Simulation summary

At the PBE level, ordered Ta₀.₇₅Nb₀.₂₅NO (Cm, #8) shows a mean electronic relative permittivity of 7.859 and a long-wavelength refractive index (mean over directions) of 2.804.
According to PBEsol, YAlO₃ (yttrium orthoaluminate) (R32, #155) has a mean electronic relative permittivity of 3.967 and a long-wavelength refractive index (mean over directions) of 1.992. In the lab, YAlO3 (orthorhombic distorted perovskite (Pbnm), Pnma) shows an electronic permittivity of 3.677 (single crystal, along a, 300 K, spectroscopic ellipsometry). In the lab, YAlO3 (orthorhombic, Pnma) shows a refractive index of 1.938 (single crystal, at 589 nm, birefringent).
At the PBE level, ordered Na₀.₅Li₀.₅Ta₀.₅Nb₀.₅O₃ (R3, #146) shows a mean electronic relative permittivity of 3.990, a long-wavelength refractive index (mean over directions) of 1.997 and a birefringence (extraordinary less ordinary index) of -0.406.
According to PBEsol, Ag3NbTe3S (R3m) has a mean electronic relative permittivity of 7.554 and a long-wavelength refractive index (mean over directions) of 2.748.
According to PBEsol, YScP₂O₈ (I4̄m2, #119) has a mean electronic relative permittivity of 3.605, a long-wavelength refractive index (mean over directions) of 1.899 and a birefringence (extraordinary less ordinary index) of 0.134.
At the PBE level, ordered Hf₀.₅Zr₀.₂₅Ti₀.₂₅O₂ (P2, #3) shows a mean electronic relative permittivity of 4.739 and a long-wavelength refractive index (mean over directions) of 2.177.
According to PBE, GeC2N4 (Pn-3m) has a mean electronic relative permittivity of 2.444, a long-wavelength refractive index (mean over directions) of 1.563 and a birefringence (extraordinary less ordinary index) of 0.000.
According to PBEsol, InAlO3 (R32) has a mean electronic relative permittivity of 4.131, a long-wavelength refractive index (mean over directions) of 2.033 and a birefringence (extraordinary less ordinary index) of -0.077.
According to PBE, Zr4Co4BiSb3 (P-43m) (remark: doubtful) has a mean electronic relative permittivity of 19.14 and a long-wavelength refractive index (mean over directions) of 4.375.
At the PBEsol level, ordered GeZr₀.₅Ti₀.₅O₄ (C222, #21) shows a mean electronic relative permittivity of 4.825 and a long-wavelength refractive index (mean over directions) of 2.196.
According to PBEsol, KLiSnN2 (P-4m2) (remark: doubtful) has a mean electronic relative permittivity of 6.140 and a long-wavelength refractive index (mean over directions) of 2.478.
At the PBEsol level, Al4As3P (P-43m) (remark: doubtful) shows a mean electronic relative permittivity of 9.196 and a long-wavelength refractive index (mean over directions) of 3.033.
According to PBEsol, ordered ZrGe₀.₅Si₁.₅N₄ (R3m, #160) (remark: doubtful) has a mean electronic relative permittivity of 8.325 and a long-wavelength refractive index (mean over directions) of 2.885.
At the PBEsol level, NaH₃SeO₅ (Cc, #9) shows a mean electronic relative permittivity of 2.431 and a long-wavelength refractive index (mean over directions) of 1.559.
At the PBE level, ordered BTa₀.₅Nb₀.₅O₄ (I4̄m2, #119) shows a mean electronic relative permittivity of 5.564, a long-wavelength refractive index (mean over directions) of 2.359 and a birefringence (extraordinary less ordinary index) of -0.011.
According to PBEsol, ordered K₀.₅Li₀.₅Ta₀.₅Nb₀.₅O₃ (F4̄3m, #216) has a mean electronic relative permittivity of 5.844, a long-wavelength refractive index (mean over directions) of 2.417 and a birefringence (extraordinary less ordinary index) of 0.000.
According to PBE+D3(BJ), Hf₃SeS₅ (P31m, #157) has a mean electronic relative permittivity of 9.593 and a long-wavelength refractive index (mean over directions) of 3.097.
According to PBE+D3(BJ), tetragonal bismuth chloride oxide has a mean electronic relative permittivity of 6.149, a long-wavelength refractive index (mean over directions) of 2.480 and a birefringence (extraordinary less ordinary index) of -0.276. When it is measured, the refractive index is 2.15 (tetragonal, E0_1 type, at 589 nm) and the size of the birefringence is 0.03 (bismoclite, at 589 nm).
According to PBEsol, GeSi₂N₄ (Imma, #74) has a mean electronic relative permittivity of 5.838.
At the r²SCAN level, YLuCl₆ (C2, #5) shows a mean electronic relative permittivity of 2.837.
According to PBEsol, double perovskite LiSr₂ReO₆ (I4/m, #87) has a mean electronic relative permittivity of 4.949.
At the LDA level, Sc3Ga2N5 (R-3m) shows a mean electronic relative permittivity of 9.411 and a long-wavelength refractive index (mean over directions) of 3.068.
At the r²SCAN level, ordered Ba₀.₅Sr₀.₅Zr₀.₅Ti₀.₅O₃ (F4̄3m, #216) shows a mean electronic relative permittivity of 4.968, a long-wavelength refractive index (mean over directions) of 2.229 and a birefringence (extraordinary less ordinary index) of 0.000.
According to PBE, CsAlO2 (Fd-3m) has a mean electronic relative permittivity of 3.227, a long-wavelength refractive index (mean over directions) of 1.796 and a birefringence (extraordinary less ordinary index) of 0.000.